Calculated properties

AlN (aluminum nitride) in F-43m, #216 | PET-MAD, harmonic, on a structure that the potential relaxed and DFT didn't | transverse optical phonon frequency at the Γ point 661 cm-1 [expt.: zone-centre TO phonon = 655 cm⁻¹ (zincblende)]
cotunnite-type SrH2 in Pnma | LAK | E_form -0.67 eV per atom [expt.: formation enthalpy = -42.3 kcal/mol (distorted PbCl2 type)]
Tl2Hg3S4 in C2/c, #15, geometry: r2SCAN-rVV10 | HSE06 | theoretical band-gap energy 2.33 eV [expt.: optical gap = 2.05 eV (at an unstated temperature)]
hemimorphite (Zn4Si2O7(OH)2·H2O) | rVV10 | theoretical Eg (direct) 3.07 eV
TiBr2 (titanium dibromide) in P-3m1, #164 | rVV10 | volume 25.4 Å³/atom
BGO (bismuth germanate) | r²SCANh | isotropic modulus of rigidity 46.4 GPa | E_iso 110 GPa | isotropic Poisson's ratio 0.184 | C11 122 GPa | C12 25.9 GPa | C13 25.9 GPa [expt.: C11 = 115.8 GPa (single crystal, 298 K), C12 = 27 GPa (single crystal, 298 K)]
vaesite (nickel disulfide) | LDA | isotropic modulus of rigidity 53.4 GPa | E_iso 142 GPa | isotropic Poisson's ratio 0.328 | C11 196 GPa | C12 109 GPa | C13 109 GPa
austenitic Ni2MnGa | BLYP | volume 12.8 Å³/atom
PdPb2 in I4/mcm, #140 | PBEsol | E_form -0.21 eV per atom
RuGa2 in Fddd, #70 | PET-OMat (a learned potential that was trained on PBE), at its own relaxed structure and not DFT's | volume 14.5 Å³/atom
Pb5Ge3O11 (lead germanate) in P3, #143 | HSEsol | volume 16.9 Å³/atom [expt.: volume = 16.95 Å³/atom (298 K, diffraction)]
alpha-tin monosulfide | PBE0 | theoretical band-gap energy 1.93 eV [expt.: band gap = 1.1 eV (orthorhombic, approximate)]
O'3-sodium nickel oxide in C2/m, #12 | HSEsol | spin moment per Ni atom 0.83 μ_B [expt.: ordered moment = 1 μB (monoclinic Jahn-Teller distorted layered structure, powder, for Ni, neutron diffraction)]
CsBiGeS4 in P21/c, #14 | r²SCAN+D3 | volume 28.5 Å³/atom [expt.: volume = 28.72 Å³/atom (153 K, diffraction)]
B1 lead telluride | HSE06 | theoretical Eg (direct) 1.19 eV [expt.: smallest direct gap = 0.32 eV (rocksalt, 300 K)]
YAP (yttrium orthoaluminate) | PBE0 | ε∞ 3.69 [expt.: electronic permittivity = 3.7 (orthorhombic distorted perovskite (Pbnm), single crystal, along c, 300 K, spectroscopic ellipsometry)]